{"compound": "CoRhSe₄", "space_group": "P2/m", "method": "r2SCAN", "formation energy [eV/atom]": -0.41}
{"compound": "NaHgMnF₆", "space_group": "P2₁", "method": "r2SCAN+U+rVV10", "mass per unit volume [g/cc]": 5.65, "formation energy ΔE_cp relative to the most competing phases [meV per atom]": 46}
{"compound": "gamma-LiBO₂", "method": "the RPA on formation and cohesion (on PBEsol's orbitals)", "cohesive energy in the random-phase approximation [eV/atom]": 5.52, "random-phase-approximation (RPA) formation energy [eV/atom]": -2.58, "experimental value": "LiBO2 (P21/c): formation enthalpy = -2.6745 eV/atom (298.15 K)"}
{"compound": "PaO₂F", "space_group": "Pnma", "method": "r2SCAN", "modulus of rigidity (G) [GPa]": 46, "Young's modulus (Y) [GPa]": 126}
{"compound": "CuZn2Ti2F14", "space_group": "P21", "method": "r2SCAN+U", "maximum on-site magnetic moment [μ_B]": 0.73, "magnetization [T]": 0.00, "min(E_non-FM) − E_FM [meV per magnetic atom]": -52.4}
{"compound": "LiGa₂IBr₆", "space_group": "P2₁", "method": "r2SCAN+rVV10", "modulus of rigidity (G) [GPa]": 4.7, "Young's modulus (Y) [GPa]": 12}
{"compound": "Cu(IO₃)₂", "space_group": "P2₁", "method": "r2SCAN+D4", "remark": "the magnetic order is undecided", "magnetization M [μ_B/atom]": 0.11}
{"compound": "CsAuAs2", "space_group": "R-3", "method": "HSE06", "calculated bandgap [eV]": 1.27}
{"compound": "Ir₂TeI₄", "space_group": "P1̄", "method": "r2SCAN+D3", "magnetization M [μ_B/atom]": 0.00}
{"compound": "Zr₂O", "space_group": "P312", "method": "r2SCAN", "atomic volume [Å3/atom]": 16.0}
{"compound": "red ZnP₂", "method": "HSE06", "calculated bandgap [eV]": 2.19, "experimental value": "band gap = 2.1 eV (single crystal, indirect gap)"}
{"compound": "Sc₂Fe₃As", "space_group": "P6₃/mmc", "method": "r2SCAN", "atomic volume [Å3/atom]": 14.9}
{"compound": "Cd₂CrO₄", "space_group": "Fd3̄m", "method": "PBE", "atomic volume [Å3/atom]": 13.7}
{"compound": "Sr₂PaN₂", "space_group": "P3̄m1", "method": "linear response in PBEsol", "λ": 0.39}
{"compound": "MnF3", "space_group": "C2/c", "method": "HSE06", "atomic volume [Å3/atom]": 13.6, "experimental value": "volume = 12.55 Å³/atom (diffraction)"}
{"compound": "ScAlTe₃", "space_group": "R3m", "method": "rev-vdW-DF2", "formation energy [eV/atom]": -0.83}
{"compound": "NaTl₂AlF₆", "space_group": "Fm3̄m", "method": "r2SCAN+rVV10", "formation energy [eV/atom]": -3.02}
{"compound": "Rb₄Na₂Pd₃H₆", "space_group": "C2/m", "method": "r2SCAN", "magnetization M [μ_B/atom]": 0.00}
{"compound": "HfZrIr6", "space_group": "P4/mmm", "method": "r2SCAN", "formation energy [eV/atom]": -0.82}
{"compound": "Tm₂Ir₃Cu", "space_group": "P6₃/mmc", "method": "r2SCAN", "remark": "4f moments left out", "magnetization M [μ_B/atom]": 0.00}
{"compound": "NbMoSe2I2", "space_group": "Imm2", "method": "r2SCAN+rVV10", "magnetization M [μ_B/atom]": 0.00}
{"compound": "Li₂CuTaSe₄", "space_group": "Pma2", "method": "HSE06", "magnetization M [μ_B/atom]": 0.00}
{"compound": "Cs3PdAuO4", "space_group": "P1", "method": "r2SCAN+rVV10", "mass per unit volume [g/cc]": 5.92, "formation energy ΔE_cp relative to the most competing phases [meV per atom]": 76, "cohesive energy E_c [eV/atom]": 3.47}
{"compound": "Ba₂Sr₂NiO₅", "space_group": "R3̄m", "method": "r2SCAN+U", "formation energy [eV/atom]": -2.43}
{"compound": "Sr₂FeSbO₆", "space_group": "P2₁/c", "method": "r2SCAN+U", "magnetization M [μ_B/atom]": 0.00}
{"compound": "Ba₂MnReO₆", "space_group": "R3̄m", "method": "r2SCAN+U", "remark": "the magnetic order is undecided", "magnetization M [μ_B/atom]": 0.20, "experimental value": "Ba2MnReO6 (Fm-3m): saturation moment per atom = 0.391 μB"}
{"compound": "K2LiVP2", "space_group": "Ibam", "method": "r2SCAN+rVV10", "maximum on-site magnetic moment [μ_B]": 1.39, "magnetization [T]": 0.00, "min(E_non-FM) − E_FM [meV per magnetic atom]": -25}
{"compound": "MnCuGe", "space_group": "F4̄3m", "method": "r2SCAN", "bulk modulus [GPa]": 96}
{"compound": "Eu₂CoH₆Cl", "space_group": "R3̄m", "method": "r2SCAN", "mass per unit volume [g/cc]": 5.22, "cohesive energy E_c [eV/atom]": 3.27}
{"compound": "HfCoSiH", "space_group": "P4/nmm", "method": "r2SCAN", "bulk modulus [GPa]": 186}
{"compound": "double perovskite Sr2CoIrO6", "space_group": "C2/m", "method": "r2SCAN", "formation energy [eV/atom]": -1.96}
{"compound": "KLiPtTe2", "space_group": "P21/m", "method": "r2SCAN+rVV10", "atomic volume [Å3/atom]": 28.4}